Benchmark for U2Rh2Sn (P4/mbm)

Band gap. Calculations give 0.00 eV with GGA-PBEsol, 0.00 eV with DFT-LDA, 0.00 eV with r²SCAN and 0.00 eV with GGA-PBE. Measurements give 0 eV (metallic, no gap).

Lattice constant a. Calculations give 7.531 Å with GGA-PBEsol. In the lab it is 7.534 Å (X-ray diffraction) and 7.529 Å.

Lattice constant c. Calculations give 3.484 Å with GGA-PBEsol. In the lab it is 3.625 Å (X-ray diffraction) and 3.635 Å.